DFT results

Q: What does linear response in r2SCAN give for tantalum dihydride (Fm3̄m, #225)?
A: The electron-phonon coupling strength is 0.87.

Q: What does r2SCAN+rVV10 give for GaKGe (P6₃/mmc, #194)?
A: The shear modulus G is 27 GPa and the E-modulus is 64 GPa.

Q: What does PBEsol with the coupling to phonons give for A15 Mo3Os (Pm-3n)?
A: The electronic specific heat coefficient γ is 21.07 mJ/(mol K²).

Task: estimate the Boltzmann equation in PBEsol result for loellingite iron diarsenide.
Answer: average lattice thermal conductivity at 300 K from the Boltzmann transport equation (PBEsol) 38.22 W m-1 K-1

Task: estimate the HSE06 result for hafnium nitride bromide (Pmmn, #59).
Answer: calculated E_g (direct) 3.23 eV

Q: What does r2SCAN give for PtYSi (Pnma, #62)?
A: The magnetic moment per atom is 0.00 μB per atom.

Task: estimate the HSE06 result for cesium hexafluorohafnate (P3̄m1, #164).
Answer: calculated E_g (direct) 9.68 eV

Q: What does r2SCAN give for FeNb₄Si (P4/mcc, #124)?
A: The largest atomic magnetic moment is 1.86 μ_B, the magnetization is 0.00 T, the absolute DOS spin polarization at E_F is 0.0 % and the energetic preference for ferromagnetism over the lowest-lying alternative ordering is -19 meV per magnetic atom.

Task: estimate the r2SCAN+rVV10 result for the (331) surface of LiMgSb (F-43m).
Answer: surface energy σ 0.65 J/m²

As measured, CsPbBr3 (Pnma) has a hole mass of 0.26 m_e (angle-resolved photoelectron spectroscopy).
Q: What does r2SCAN+rVV10, averaged at 300 K give for cesium lead bromide (Cmcm, #63)?
A: The avg. m_h* is 0.62 m_0.

Q: What does r2SCAN+rVV10 give for trigonal potassium hexafluorogermanate?
A: The total (electronic + ionic) dielectric constant is 5.7.

Task: estimate the r2SCAN result for cubic AlLiK₂F₆.
Answer: magnetic moment per atom 0.00 μB per atom

Q: What does r2SCAN give for rubidium fluorosilicate (Fm3̄m, #225)?
A: The electronic dielectric constant is 1.88, the lowest optical phonon frequency ω_opt(Γ) is 83 1/cm and the wavenumber of the highest vibrational mode at the Brillouin zone center with TO–LO splitting is 791 1/cm.

Q: What does r2SCAN+rVV10 give for BiBa₂Br (R3̄m, #166)?
A: The lowest optical phonon frequency ω_opt(Γ) is 68 1/cm and the wavenumber of the highest vibrational mode at the Brillouin zone center with TO–LO splitting is 124 1/cm.

Task: estimate the r2SCAN result for the MnP-type platinum silicide (101) surface.
Answer: surface energy σ 1.39 J/m²

Experimentally, HfNCl (β, R-3m) has a band gap of 3.5 eV (indirect, approximate).
Task: estimate the HSE06 result for hafnium nitride chloride (Pmmn, #59).
Answer: calculated electronic band gap 3.28 eV